Computed values

Within r²SCAN+D3(BJ), C2H6Br2SSe (#14) (at 0.5 GPa) is found to have a distance from carbon to the furthest atom in its first coordination sphere of 1.090 angstrom and a ΔV/V of -3.953 %. Within DFT-r2SCAN, Cs4Na4Tl4BiSb3 (#160) is found to have a cell volume per atom of 40.2 Å³ per atom. Nb4InSnC2 (#187) was studied in PET-OMAD-S (machine-learned potential), where its softest optical mode frequency at q = 0 (negative if unstable) equals 68.88 cm-1. vacancy-ordered double perovskite cesium hexachlorotellurate(IV) (#225) was studied in HSE06@PBE, where its theoretical bandgap energy equals 3.41 eV. When Cs2TeCl6 (Fm-3m) is measured, the optical gap is 2.51 eV (powder, optical absorption edge).